Computed values

r2SCAN+rVV10 run on monoclinic cesium tin chloride finished: effective mass of electrons = 0.79 m0
DFT (r2SCAN) run on Ca2Pd4AlSn3 in P-4m2, #115 finished: ħω_p = 5.14 eV, root-mean-square Fermi velocity = 6.62 ×10⁵ m/s, product of resistivity and mean free path = 12.7 ×10⁻¹⁶ Ω m², smallest principal plasma frequency = 4.18 eV, max. plasma freq. = 5.56 eV, ρ0λ along the best axis = 10.6 ×10⁻¹⁶ Ω m²
DFT (r2SCAN) run on Sr2MnRhO6 in I4/m finished: Curie temperature TC = 225 K, T_ord (mean field) = 259 K, Curie–Weiss temperature = 259 K, magnon bandwidth = 46 meV
DFT (r2SCAN) run on YbRh6As4 in P-6m2, #187 finished: G-modulus = 62.3 GPa, elastic modulus (E) = 169 GPa, ν = 0.35, density = 10.6 g/cc, incompressibility K = 190 GPa, A^U = 0.15
r2SCAN+rVV10 run on C12H14N10O in P-1, #2 finished: C 2p orbital occupancy per atom = 2.4, barycentre of the filled part of the C 2p band referenced to the valence band edge Ev = -5.08 eV, H 1s orbital occupancy per atom = 0.5, barycentre of the filled part of the H 1s band referenced to the valence band edge Ev = -6.60 eV, O 2p orbital occupancy per atom = 5.0, barycentre of the filled part of the O 2p band referenced to the valence band edge Ev = -3.54 eV
hybrid DFT (HSE06) run on ZrCu4Ge2 in P42/mnm finished: calculated electronic band gap = 0.00 eV
r2SCAN+rVV10 run on Li2C6H4O8S2·2H2O in P-1, #2 finished: H 1s orbital occupancy per atom = 0.4, barycentre of the filled part of the H 1s band referenced to the valence band edge Ev = -7.31 eV, C 2p orbital occupancy per atom = 2.6, barycentre of the filled part of the C 2p band referenced to the valence band edge Ev = -5.14 eV, O 2p orbital occupancy per atom = 4.9, barycentre of the filled part of the O 2p band referenced to the valence band edge Ev = -4.37 eV
r2SCAN+rVV10 run on MnN2Br2 in C2/m, #12 finished: N quadrupolar coupling constant CQ (absolute value) = 5.67 MHz, maximum nitrogen nuclear quadrupole resonance (NQR) frequency = 4.26 MHz, Vzz at the Br nucleus = -2.84 ×10²¹ V/m², Br quadrupolar asymmetry parameter ηQ = 0.11, Br quadrupolar coupling constant CQ (absolute value) = 21.2 MHz, maximum bromine nuclear quadrupole resonance (NQR) frequency = 10.6 MHz
r2SCAN+rVV10 run on CuCrO4 in Imma finished: K/G = 2.24, longitudinal sound velocity vL = 5.05 km s⁻¹, transverse sound velocity = 2.67 km s⁻¹, Debye-averaged speed of sound = 2.98 km s⁻¹, θ_Debye = 393 K, minimum lattice contribution to the thermal conductivity = 1.1 W/(m K)
r2SCAN+U run on Fe7O4(PO4)4 in P-1, #2 finished: effective mass of electrons = 2.80 m0
r2SCAN+rVV10 run on C7H17NO7S in P-1 finished: electron effective mass along an axis tilted 14 degrees from [1−1−1] = 0.77 m0, electron effective mass along an axis tilted 9 degrees from [11−1] = 0.94 m0, electron effective mass along an axis tilted 23 degrees from [101] = 1.9 m0
DFT (r2SCAN) run on Hf4Ni2Al5 in P2/m, #10 finished: Hf-5d N(EF) per eV per Hf atom = 0.57, Ni-3d N(EF) per eV per Ni atom = 0.35, Al-3p N(EF) per eV per Al atom = 0.20
DFT (r2SCAN) run on Hf2ZrNi4Ge4 in Immm finished: Hf-5d N(EF) per eV per Hf atom = 0.27, Zr-4d N(EF) per eV per Zr atom = 0.24, Ni-3d N(EF) per eV per Ni atom = 0.36, Ge-4s N(EF) per eV per Ge atom = 0.013, Ge-4p N(EF) per eV per Ge atom = 0.14
DFT (r2SCAN) run on ScHf in P-6m2, #187 finished: Sc 3d orbital occupancy per atom = 1.9, scandium 3d band centre (filled states only, Fermi level at zero) = -1.01 eV, Hf 5d orbital occupancy per atom = 3.1, hafnium 5d band centre (filled states only, Fermi level at zero) = -1.21 eV
r2SCAN+rVV10 run on C12H12Br2CdN4O6 in Fdd2, #43 finished: G-modulus = 5.3 GPa, elastic modulus (E) = 14.1 GPa, ν = 0.34, density = 2.25 g/cc, incompressibility K = 14.1 GPa, A^U = 0.88
DFT (r2SCAN) run on MoCo2Ir in Amm2 finished: calculated energy gap including spin-orbit interaction = 0.00 eV
r2SCAN+U run on Na2MoF5 in C2/c, #15 finished: effective mass of electrons = 1.90 m0
DFT (r2SCAN) run on Cr3GaCN in P-3m1 finished: ħω_p = 1.89 eV, root-mean-square Fermi velocity = 1.81 ×10⁵ m/s, product of resistivity and mean free path = 29.5 ×10⁻¹⁶ Ω m², smallest principal plasma frequency = 0.75 eV, max. plasma freq. = 2.25 eV, ρ0λ along the best axis = 21.3 ×10⁻¹⁶ Ω m²
r2SCAN+rVV10 run on La6Bi5Sb in C2/m, #12 finished: single-crystal elastic constant C44 = 45.9 GPa, single-crystal elastic constant C55 = 45.7 GPa, single-crystal elastic constant C66 = 32.6 GPa, single-crystal elastic constant C15 = -18.4 GPa, single-crystal elastic constant C25 = 18.5 GPa, single-crystal elastic constant C35 = 0.0 GPa
DFT (r2SCAN) run on NaPTeO5 in P-1 finished: calculated lowest direct bandgap including spin-orbit interaction = 4.32 eV; vs experimental value: band gap 3.83 eV (powder, 298 K, UV-vis-NIR diffuse reflectance)
DFT (r2SCAN) run on Ta8Fe in I4/mmm, #139 finished: volume per atom = 17.3 Å³ per atom
r2SCAN+U+rVV10 run on Mn3CrO8 in R-3m, #166 finished: Vzz at the Mn nucleus = 1.95 ×10²¹ V/m², Mn quadrupolar asymmetry parameter ηQ = 0.34, Mn quadrupolar coupling constant CQ (absolute value) = 15.6 MHz, maximum manganese nuclear quadrupole resonance (NQR) frequency = 4.58 MHz, Vzz at the Cr nucleus = 11.4 ×10²¹ V/m², Cr quadrupolar asymmetry parameter ηQ = 0.00
r2SCAN+rVV10 run on Sb3Te in R-3m, #166 finished: average Bader volume of Sb = 28.9 Å3, average Bader volume of Te = 32.7 Å3
r2SCAN shifted to the HSE06 gap run on Na3Rh2PuS6 in C2/m, #12 finished: calculated E_onset − Eg = 0.12 eV, threshold energy for direct absorption of 10 per micrometer = 1.84 eV, direct optical absorption coefficient α at λ = 589 nm = 20 per μm, photovoltaic efficiency limit of a 0.5 μm film from direct optical transitions = 25.5 %
DFT (r2SCAN) run on ZnSb2O4 (zinc antimonite) in P42/mbc, #135 finished: first-order pressure coefficient of the electronic gap = -56.8 meV/GPa, calculated bandgap volume deformation potential αV = 2.98 eV, calculated derivative of the smallest direct gap with respect to ln V = 3.43 eV, incompressibility K = 52.5 GPa
r2SCAN+SOC run on Cs3BaMg2Br9 in P-3m1, #164 finished: spin splitting of the valence band = 0.00 meV, linear-in-k valence-band spin-splitting parameter = 0.00 eV Å, spin-orbit-induced spin splitting in the conduction band = 0.00 meV, linear spin-splitting coefficient of the conduction band = 0.00 eV Å
r2SCAN shifted to the HSE06 gap run on NaMgIrO4 in Imma, #74 finished: calculated E_onset − Eg = 0.23 eV, threshold energy for direct absorption of 10 per micrometer = 2.64 eV, direct optical absorption coefficient α at λ = 589 nm = 0.00 per μm, photovoltaic efficiency limit of a 0.5 μm film from direct optical transitions = 14.7 %
DFT (r2SCAN) run on AuAsSe in P1, #1 finished: volume per atom = 22.6 Å³ per atom
r2SCAN+U shifted to the HSE06 gap run on BaMgVF7 in P21/c, #14 finished: long-wavelength refractive index = 1.51, ion-clamped dielectric constant = 2.29, real part of the complex refractive index at 589 nm = 1.52, double refraction at long wavelengths = 0.031, Δn(589 nm) = 0.033, reciprocal dispersive power = 83
DFT (r2SCAN) run on Pd7InBi2Te2 in I4/mmm finished: Bi quadrupolar coupling constant CQ (absolute value) = 489 MHz, maximum bismuth nuclear quadrupole resonance (NQR) frequency = 81.5 MHz
r2SCAN+rVV10 run on Ag2CdBr2Cl2 in Pmn21, #31 finished: ΔEf = -0.76 eV atom⁻¹
DFT (r2SCAN) run on LaMg6Ag6 in Immm, #71 finished: Vzz at the La nucleus = 3.90 ×10²¹ V/m², La quadrupolar asymmetry parameter ηQ = 0.65, La quadrupolar coupling constant CQ (absolute value) = 19.4 MHz, maximum lanthanum nuclear quadrupole resonance (NQR) frequency = 3.98 MHz